Experiment gives AlOCl (Pmmn) a formation enthalpy of -794.8 kJ/mol (powder, 298 K, solution calorimetry). With DFT-LDA, we obtain for AlOCl (Pmmn) a formation energy of -2.7 eV per atom. In experiments on Li2Te (Fm-3m), the formation enthalpy is -355.64 kJ/mol, or -1.2287 eV/atom (298.15 K). Calculations on antifluorite Li2Te (Fm-3m) with HSE06+D3 yield a formation energy of -1.2 eV per atom. When HfO2 (P21/c) is measured, the formation enthalpy is -1145 kJ/mol (298 K, Barin thermochemical tables). With r2SCAN meta-GGA, we obtain for monoclinic hafnia (P21/c) a formation energy of -3.9 eV per atom. Measurements on BaF2 (Fm-3m) find a formation enthalpy of -1200 kJ/mol (298 K). Calculations on cubic barium fluoride (Fm-3m) with revPBE+D3 yield a formation energy of -3.9 eV per atom. With revTPSS, we obtain for thallium lead iodide (Cmcm) a formation energy of -0.6 eV per atom. With DFT (PBEsol), we obtain for LiYbW2O8 (P2/c) a formation energy of -2.5 eV per atom. Calculations on CuCd(SeO3)2 (P21/c) with r2SCAN meta-GGA yield a formation energy of -1.0 eV per atom. With DFT (PBE), we obtain for RbTbSe2 (R-3m) a formation energy of -1.7 eV per atom.